First-principles data

| compound | symmetry | functional | remark | calculated band gap [eV] | experimental value |
|---|---|---|---|---|---|
| V2CuAg5O8 | P1, No. 1 | r²SCAN | - | 1.03 | - |
| Lu2Ge2Se5 | P-3m1 | HSE06 | - | 1.17 | - |
| Pb2SrTeSe2 | P-3m1, No. 164 | DD-r2SCANH with spin-orbit coupling | - | 1.18 | - |
| Zr2ScC3 | C2/m, No. 12 | r²SCAN | - | 0.00 | - |
| Ti3Ac2O9 | I4/mcm, No. 140 | HSE06 | - | 3.66 | - |
| chalcopyrite zinc silicon diarsenide | I-42d, No. 122 | HSE06 with spin-orbit coupling | - | 1.70 | band gap = 1.7 eV (chalcopyrite, 298 K) |
| ZnGaBr3 | P21/c | DD-r2SCANH with spin-orbit coupling | - | 5.10 | - |
| Nd2Zn2SbAsO2 | P2/m | HSE06 | 4f levels left out | 1.00 | - |
| NiRhSnTe | P21/m | r²SCAN | - | 0.00 | - |
| Sc6Ti10C15 | Im-3m | r²SCAN | - | 0.00 | - |
| La4Cu2O8SSe2 | Ccce, No. 68 | HSEsol | - | 2.97 | - |
| MgSc7In23TcS48 | R3 | HSE06 | - | 2.03 | - |
| AlMgBO4 | P1, No. 1 | r²SCAN | - | 5.97 | - |
| Zn3CdO4 | P6_3mc, No. 186 | r²SCAN | - | 0.78 | Zn3CdO4 (alloy, P63mc): band gap = 2.46 eV (film, near-band-edge luminescence) |
| Ga8Zn3O3N8HF | Pmn2_1, No. 31 | HSE06+D3 | - | 2.48 | - |
| ScAs2I9 | P1, No. 1 | r2SCAN+rVV10 | - | 2.32 | - |
| V4CaO9 | P4/n, No. 85 | HSE06 | - | 4.03 | - |
| IrSrSb | Pnma, No. 62 | HSE06 | - | 0.00 | - |
| Sn3Ca4Te7 | R-3m, No. 166 | r2SCAN+rVV10 | - | 0.73 | - |
| Fe7Zr4Si | P-3m1, No. 164 | r²SCAN | - | 0.00 | - |
| BiYO4 | I4_1/a, No. 88 | HSE06+D3 | - | 2.76 | - |
| calcite-type indium orthoborate | - | r2SCANh | - | 4.57 | band gap = 5.3 eV (calcite type, powder) |
| Al6Mg4O12S | I-43m, No. 217 | HSE06 | - | 5.52 | - |
| Cd2Ca6As2S5 | R-3m, No. 166 | an optimally tuned hybrid with spin-orbit coupling | - | 1.77 | - |